Computed values

Within PBEsol, Sb₄P₃I₃ (Pm) (P = 1 GPa) is found to have a V/N of 27.7 Å3/atom.
A two-dimensional crystal of indium sulfide InS was studied in LAK, where its electron affinity equals 4.45 eV.
Within r2SCAN, hexagonal close-packed Al (P = 4.5 GPa) is found to have a lattice constant a of 2.778 Å, a c-axis lattice parameter of 4.561 Å, a ρ_calc of 2.939 g cm⁻³, an average distance from each atom to its closest neighbor of 2.778 Å and a mean distance between the aluminum site and the 12 closest atoms of 2.783 Å. When Al (cubic, Fm-3m) at ambient pressure is measured, the density is 2.7 g/cm³ (293 K).
Within PBEsol, the mercury germanide Hg₂Ge (I4₁/amd) is found to have a V/N of 22.6 Å3/atom.
Within rev-vdW-DF2, Sc₂Ge₂Te₅ (P-3m1) is found to have a V/N of 28.5 Å3/atom.
A two-dimensional crystal of tin selenide SnSe was studied in HSE06, where its electron affinity equals 3.19 eV.
Within r2SCAN, ZnRb₄PAs (R3m) (constrained to the K₄ZnPAs lattice) is found to have a computed bandgap of 1.27 eV.
Within PBE, gamma-LiBO₂ is found to have a computed bandgap of 7.31 eV. In experiments on LiBO2 (P21/c), the optical gap is 7.56 eV (vacuum-UV transmission cutoff).
Within rVV10, Li5TaO5 (C2/m) (+1.5% uniaxial strain along [100], other dimensions held) is found to have a strain energy Es of 0.903 meV atom⁻¹ and a tension-positive uniaxial stress of 2.333 GPa.
Within PET-OMat-S (machine-learned potential), the magnesium antimonide MgSb₂ (Amm2) is found to have a ΔE (vs. P21/m phase) of 50.84 meV atom⁻¹.
Within PBE, ordered HgTe₀.₅S₀.₅ (R-3m) is found to have a ρ_calc of 9.195 g cm⁻³, an average distance from each atom to its closest neighbor of 2.889 Å, a lattice constant a of 4.113 Å, a c-axis lattice parameter of 20.74 Å and a mean distance between the mercury site and the 6 closest atoms of 2.940 Å.
willemite-II Si₃N₄ was studied in HSE06, where its computed minimum direct energy gap equals 5.660 eV. In experiments on Si3N4 (cubic spinel, Fd-3m), the band gap is 4.8 eV (powder, soft X-ray absorption and emission spectroscopy).